Calculated properties

In$_5$GaAs$_2$P$_2$Sb$_2$ (C2) by DFT (r2SCAN) -> V/N 28.5 Å^3/atom
InGa$_3$Sb$_4$ (Pmm2) by PET-OMat-S (machine-learned potential) -> V/N 31.6 Å^3/atom
Zr$_4$PtGe (I422) by r2SCAN+SOC -> V/N 20.2 Å^3/atom
Ca$_3$Au$_2$ (P$\bar{3}$m1) by DFT (r2SCAN) -> V/N 27.9 Å^3/atom
Ba2AlVO6 (Fm-3m) by PET-MAD-S 1.6 (machine-learned potential) -> V/N 11.9 Å^3/atom
Ba2Ca2GaSn (P-1) by DFT (r2SCAN) -> V/N 37.9 Å^3/atom
Fe$_2$Zn$_2$OSe$_3$ (C222) by DFT (PBEsol) -> V/N 18.0 Å^3/atom
1T-NbTe$_2$, +2.25% axial strain in the [11$\bar{2}$0] direction by optB86b-vdW -> V/N 26.6 Å^3/atom [expt.: unstrained NbTe2 (C2/m): volume = 26.20 Å³/atom (diffraction)]